Simulation summary

Crystal	Space group	Theory	Remark	Resistivity at 300 K [μΩ cm]	experiment
fluorite-type LuH2	Fm-3m	DFT (r2SCAN)	-	13.7	resistivity 9.3 μΩ cm (cubic fluorite, 295 K, four-probe resistivity)
WC-type NNb	P-6m2	DFT-PBEsol	doubtful	30.6	NNb (cubic, Fm-3m): resistivity 58 μΩ cm